Computed values

Crystal & Symmetry & System & experiment & Functional & Calculated max. energy gap near E$_{F}$ [eV] & Calculated energy of the lowest unoccupied state relative to the highest occupied state [eV] \\
\hline
orthorhombic Li$_{2}$MnSiO$_{4}$ & Fmm2, #42 & neutral Si-on-Mn antisite defect, periodic cell with 32 atoms & - & rSCAN & 1.102 & 0.946 \\
trigonal CeOS & P3m1, #156 & - & - & PBEsol & 0.315 & 0.315 \\
15R-ZnS & R3m & - & ZnS (sphalerite, F-43m): band gap = 3.6 eV (at Γ) & r2SCAN+rVV10 & 2.680 & 2.680 \\
orthorhombic GaAl$_{3}$As$_{4}$ & Amm2, #38 & - & Ga0.25Al0.75As (alloy, F-43m): band gap = 2.0 eV (300 K, indirect, Schottky barrier photoresponse) & optB88-vdW & 1.056 & 1.056 \\
monoclinic K$_{2}$Sb$_{4}$S$_{7}$ & C2/c, #15 & Pb substituting for Sb (4-fold site), site fraction 1/8 & - & PBEsol & 0.929 & 0.000 \\
monoclinic Si$_{2}$GeN$_{4}$ & P2$_{1}$/m, #11 & - & - & HSE06@PBE & 5.229 & 5.229 \\
monoclinic GaAlAs$_{2}$ & Cm, #8 & Si substituting for As (site 2 of 6), dopant: Si, 16.7% & - & PBEsol & 0.617 & 0.000 \\
trigonal GeSi$_{2}$ & P3m1, #156 & - & - & MS2 & 0.452 & 0.452 \\
ZnAl2Se4 & I-4 & neutral Al vacancy (site 1 of 2), 35-atom cell & undoped ZnAl2Se4 (I-4): band gap = 3.68 eV (single crystal, 10 K, direct, from A exciton series limit, E||c, excitonic reflection spectra) & r2SCAN+D4 & 0.893 & 0.768 \\
hexagonal SnMoS$_{4}$ & P-6m2, #187 & with -2% equibiaxial strain applied parallel to (0001) & - & PBE0 & 1.593 & 1.593 \\
orthorhombic Ba$_{2}$ScTaO$_{6}$ & Amm2, #38 & - & Ba2ScTaO6 (Fm-3m): band gap = 4.66 eV (powder, diffuse reflectance) & PBE & 1.610 & 1.610 \\
orthorhombic Sn$_{2}$S$_{3}$Se & Imm2, #44 & - & - & HSEsol & 1.341 & 1.341 \\